DFT results

DFT (r2SCAN) gives aluminum antimonide an average volume per atom of 29 Å^3/atom. In the lab, it shows a volume of 28.86 Å³/atom (diffraction).
DFT-PBEsol gives ZrPtSi in Pnma an average volume per atom of 16 Å^3/atom. Experiment gives it a volume of 16.17 Å³/atom (295 K, diffraction).
DFT-PBE gives NbTiSiGe in Pmmm (under 5 GPa pressure) an average volume per atom of 15 Å^3/atom.
DFT-PBE gives ordered Zr$_{0.25}$Ti$_{0.75}$Si in Pmm2 an average volume per atom of 16 Å^3/atom.
PET-OMAD-S (machine-learned potential) gives rutile lead(IV) oxide an average volume per atom of 14 Å^3/atom. In the lab, it shows a volume of 13.88 Å³/atom (diffraction).
PET-OMat-S (machine-learned potential) gives CuPdSn in I4/mmm an average volume per atom of 17 Å^3/atom.
PET-MAD-S 1.6 (machine-learned potential) predicts that ordered In$_{0.4}$Ga$_{0.6}$As in R3m (+1% (0001) biaxial strain) has an average volume per atom of 25 Å^3/atom.
PET-OMAD-S (machine-learned potential) gives YTaO4 in Pmn21 an average volume per atom of 22 Å^3/atom. As measured, YTaO4 (P2/c) has a volume of 12.22 Å³/atom (diffraction).